{"compound": "InSbO3", "system": "point defect Ge_In in a sheet, 1 in every 6 substituted", "method": "WC", "computed widest band gap in the vicinity of the Fermi level [eV]": 2.176, "computed E_LUMO − E_HOMO [eV]": 0.090}
{"compound": "Sc2HfZr2Co2", "space_group": "P1", "method": "r²SCAN", "average distance from Hf to its 3 nearest neighbors [Å]": 2.608}
{"compound": "CuAsO2", "space_group": "P-1, no. 2", "system": "atomically thin sheet, layer count 3", "method": "sX-LDA", "computed lowest direct bandgap [eV]": 2.748}
{"compound": "ZnCd2S2Se", "space_group": "R3, no. 146", "system": "point defect Va_S^{0} (next to 2 Cd and 2 Zn), 48-atom host supercell", "method": "LDA", "computed widest band gap in the vicinity of the Fermi level [eV]": 1.207, "computed E_LUMO − E_HOMO [eV]": 1.207}
{"compound": "Ba3CaMg2", "space_group": "P4/mmm", "system": "neutral Ba vacancy (8-fold site), 24-atom cell, from the pure elements", "method": "MACE-MPA-0 (machine-learned potential)", "ΔEf [eV]": 1.38}
{"compound": "SnGe4Si", "space_group": "P1, no. 1", "system": "point defect As_Sn (next to 2 Ge and 2 Si), 1 in every 4 substituted", "method": "r²SCAN", "near-Fermi-level density of states (DOS, window half-width ≈ 0.4 eV) [states/eV per atom]": 0.155}
{"compound": "(100) Ga2ZnPdLa surface", "space_group": "I-4m2, no. 119", "system": "t_film = 6.5 Å", "method": "HSE", "remark": "doubtful: it includes the strain energy of another functional's geometry", "surface energy per unit area [J/m²]": 1.20}
{"compound": "Ti2WSiC4", "space_group": "Pm, no. 6", "system": "point defect Si_i^{0}, 32-atom host supercell", "method": "r2SCAN+SOC", "near-Fermi-level density of states (DOS, window half-width ≈ 0.4 eV) [states/eV per atom]": 0.340}
{"compound": "Hf3TiBi4", "space_group": "Pmmn", "system": "neutral Bi-on-Ti antisite, 32-atom cell", "method": "rVV10", "near-Fermi-level density of states (DOS, window half-width ≈ 0.4 eV) [states/eV per atom]": 0.755}
{"compound": "ZrRb2F6", "space_group": "P-3m1, no. 164", "system": "point defect S_F, 1 in every 18 substituted", "method": "HSE", "substitutional energy [eV]": 5.48}
{"compound": "(010) Cu2Sr3O5 surface", "space_group": "Immm, no. 71", "system": "t_film = 5.9 Å", "method": "GGA-PBEsol", "computed Eg [eV]": 0.21}
{"compound": "FeNi3", "space_group": "P63/mmc, no. 194", "system": "point defect Mn_Fe, 1 in every 6 substituted", "method": "GGA-PBEsol", "unit cell dimension a [Å]": 4.948, "cell parameter along the c axis [Å]": 4.014, "average distance from the impurity site to the 12 nearest atoms [Å]": 2.483, "relative variation of the volume per atom [%]": 0.352}
{"compound": "Bi2SrBa3S", "space_group": "Immm, no. 71", "method": "SOGGA", "atomic volume [Å³/atom]": 40.7}
{"compound": "Zr4CN3", "space_group": "P-3m1", "system": "(10-10) surface, 13.8 Å film", "method": "r²SCAN", "average nearest-neighbor distance ⟨dNN⟩ [Å]": 2.259, "film thickness measured between the outermost atomic centers [Å]": 12.64, "separation of the closest pair of atoms [Å]": 2.188}
{"compound": "In7Ni3", "space_group": "Im-3m, no. 229", "system": "point defect Pb_In (4-fold site), 1 in every 28 substituted", "method": "vdW-DF2", "near-Fermi-level density of states (DOS, window half-width ≈ 0.4 eV) [states/eV per atom]": 0.291}
{"compound": "GaZn5Ca6", "space_group": "Cmmm, no. 65", "system": "point defect Va_Zn^{0} (site 1 of 3), 36-atom host supercell", "method": "r²SCAN", "average outward breathing displacement of the defect's nearest neighbours [Å]": -0.013, "max. displacement of host atoms [Å]": 0.127}
{"compound": "Ge5S2Se2Te", "space_group": "R3m, no. 160", "method": "HSE12+SOC", "computed Eg [eV]": 0.49}
{"compound": "BiPt6Mg", "space_group": "P4/mmm, no. 123", "system": "point defect Va_Mg^{0}, pure-element reservoirs, 32-atom supercell", "method": "PET-OMat-S (machine-learned potential)", "ΔEf [eV]": 3.15}
{"compound": "AlZn2AgO4", "space_group": "I-42m, no. 121", "system": "point defect Pb_Al, 1 in every 4 substituted", "method": "mTASK", "net magnetic moment of the simulation cell (spin only) [Bohr magnetons]": 0.916, "largest atomic spin magnetic moment [Bohr magnetons]": 0.145}
{"compound": "ZrIn2F6", "space_group": "C2/m, no. 12", "method": "HSE", "remark": "doubtful: it relaxed to a cell whose proportions differ from the given one's by over 8%", "computed widest band gap in the vicinity of the Fermi level [eV]": 3.978, "computed E_LUMO − E_HOMO [eV]": 3.978}
{"compound": "MoCrY2CSi2", "space_group": "Cm, no. 8", "system": "point defect W_Cr, 1 in every 4 substituted", "method": "GGA-PBEsol", "substitutional energy [eV]": 0.13}
{"compound": "CrFrN2", "space_group": "Fd-3m, no. 227", "system": "point defect Mn_Cr, 1 in every 8 substituted", "method": "r²SCAN", "unit cell dimension a [Å]": 8.208, "average distance from the impurity site to the 4 nearest atoms [Å]": 1.774, "relative variation of the volume per atom [%]": -0.411}
{"compound": "BaMg2Sn2", "space_group": "P4/nmm", "system": "(100) surface, 7.3 Å film", "method": "GGA-PBEsol", "E_vac − EF [eV]": 3.61}
{"compound": "Mg5Rh6Bi", "space_group": "C2/m", "method": "AM05", "near-Fermi-level density of states (DOS, window half-width ≈ 0.4 eV) [states/eV per atom]": 0.400}
{"compound": "ScPtPdNi", "space_group": "Pmmm", "system": "Fe substituting for Pd, 1 in 8", "method": "r²SCAN", "near-Fermi-level density of states (DOS, window half-width ≈ 0.4 eV) [states/eV per atom]": 0.534, "spin polarization near the Fermi level [%]": -51.36, "net magnetic moment of the simulation cell (spin only) [Bohr magnetons]": 6.92, "largest atomic spin magnetic moment [Bohr magnetons]": 3.292}
{"compound": "Ga3In2N5", "space_group": "Cm, no. 8", "method": "HSE06@PBE", "computed widest band gap in the vicinity of the Fermi level [eV]": 1.188, "computed E_LUMO − E_HOMO [eV]": 1.188, "experiment": "Ga3In2N5 (alloy, P63mc): band gap = 2.05 eV (film, optical transmission)"}
{"compound": "Pd8Si2P", "space_group": "P-1", "method": "r²SCAN", "near-Fermi-level density of states (DOS, window half-width ≈ 0.4 eV) [states/eV per atom]": 0.309}
{"compound": "Al2S3", "space_group": "I41md", "system": "Sb substituting for S (3-fold site), 1 in 24", "method": "rev-vdW-DF2", "computed widest band gap in the vicinity of the Fermi level [eV]": 1.484, "computed E_LUMO − E_HOMO [eV]": 0.202, "experiment": "undoped Al2S3 (P61): band gap = 4.1 eV"}
{"compound": "GaTlSe2", "space_group": "I4/mcm, no. 140", "method": "MS0", "computed Eg [eV]": 0.69, "experiment": "GaTlSe2 (monoclinic, C2/c): band gap = 1.95 eV (indirect)"}
{"compound": "NiIrSr2O6", "space_group": "I4/m, no. 87", "system": "point defect K_Sr, 1 in every 8 substituted", "method": "r2SCAN+rVV10", "net magnetic moment of the simulation cell (spin only) [Bohr magnetons]": 19, "largest atomic spin magnetic moment [Bohr magnetons]": 1.777}
{"compound": "ScAu3", "space_group": "Pmmn", "system": "(100) surface, 7.2 Å film", "method": "r²SCAN", "E_vac − EF [eV]": 4.41}
{"compound": "(010) NiPt3Co4 surface", "space_group": "Immm, no. 71", "system": "t_film = 9.3 Å", "method": "r²SCAN", "net magnetic moment μ [μB per atom]": 1.25}